[DFT-HSE06] ZrCuZn2 (space group No. 216), on the lattice of ZrAuZn2: calculated band gap Eg = 0.00 eV
[DFT-HSE06] Nb3AuN (space group No. 221): calculated band gap Eg = 0.00 eV
[DFT-HSE06] MgSbTe2Br (space group No. 12): calculated band gap Eg = 1.84 eV
[DD-PBE0] NbCoPb (space group F-43m), on the lattice of NbIrPb: calculated band gap Eg = 0.99 eV
[HSEsol] GeSi3C6 (space group No. 8), at 5 GPa: calculated band gap Eg = 0.00 eV
[PBE0] tetragonal YNbO4 (space group I41/a), +2.4% biaxial strain in the (001) plane: calculated band gap Eg = 6.14 eV; vs observed: unstrained YNbO4 (C2/c): band gap = 4.1 eV
[HSE06+D3(BJ)] PoTeSe4 (space group C2): calculated band gap Eg = 0.97 eV
[SCAN] Ca2BiSb2 (space group No. 71): calculated band gap Eg = 0.00 eV
[DFT-HSE06] chalcopyrite CdGeAs2 (space group I-42d), -3% uniaxial strain along [110]: calculated band gap Eg = 0.57 eV; vs observed: unstrained CdGeAs2 (I-42d): band gap = 0.57 eV
[DFT-HSE06] Nb2MoAu (space group No. 123): calculated band gap Eg = 0.00 eV
[DFT-PBEsol] MnFe2 (space group No. 63), -2.4% biaxial strain in the (100) plane: calculated band gap Eg = 0.00 eV
[evGW0@r2SCAN] anatase-type SnO2: calculated band gap Eg = 3.96 eV; vs observed: SnO2 (rutile, P42/mnm): band gap = 3.8 eV (powder, UV-vis-NIR diffuse reflectance)
[HLE17] In2Ga2SSe3 (space group No. 6), -3% biaxial strain in the (001) plane: calculated band gap Eg = 1.78 eV
[HSE03] YSAt (space group No. 11), on the lattice of BiSAt: calculated band gap Eg = 3.25 eV
[HSEsol] Mg5CdPt4Au2 (space group I4/mmm), at 15 GPa: calculated band gap Eg = 0.00 eV
[HSE12s] Nb2Os (space group No. 164): calculated band gap Eg = 0.00 eV
[DFT-HSE06] L12 Pt3Ag (space group Pm-3m), -0.8% uniaxial strain along [001]: calculated band gap Eg = 0.00 eV
[MGGAC] Rb2Na2SeTe (space group No. 99): calculated band gap Eg = 3.27 eV
[r2SCAN+SOC] K2H2Se (space group C2/c), on the lattice of K2H2Te: calculated band gap Eg = 3.38 eV
[DFT-r2SCAN] LuCo4Au (space group F-43m): calculated band gap Eg = 0.00 eV
[DFT-HSE06] SrRu2SiAs (space group No. 107): calculated band gap Eg = 0.00 eV
[DFT-HSE06] YCu2Ge2 (space group No. 139): calculated band gap Eg = 0.00 eV
[DFT-HSE06] NaBiOTe (space group P4/nmm): calculated band gap Eg = 0.75 eV
[MS0] ScGaCO (space group No. 186), on the lattice of ScAlCO: calculated band gap Eg = 1.64 eV